Within r2SCAN, a neutral S vacancy in a sheet of SSeZr (36-atom cell) is found to have a WF of 4.96 eV. The (11-20) surface of Si2CGe [R3m] (8.5 Å film) was studied in LDA, where its WF equals 4.71 eV. Within r2SCAN+D3(BJ), a two-dimensional (2D) nanosheet of 1T-S2Ta (3 layers) is found to have a WF of 5.13 eV. As measured, S2Ta (P-3m1) has a work function of 5.2 eV. A two-dimensional (2D) nanosheet of monoclinic HfNbSe4 [P2/m] (3 layers) was studied in PBE+D3(BJ), where its WF equals 5.01 eV.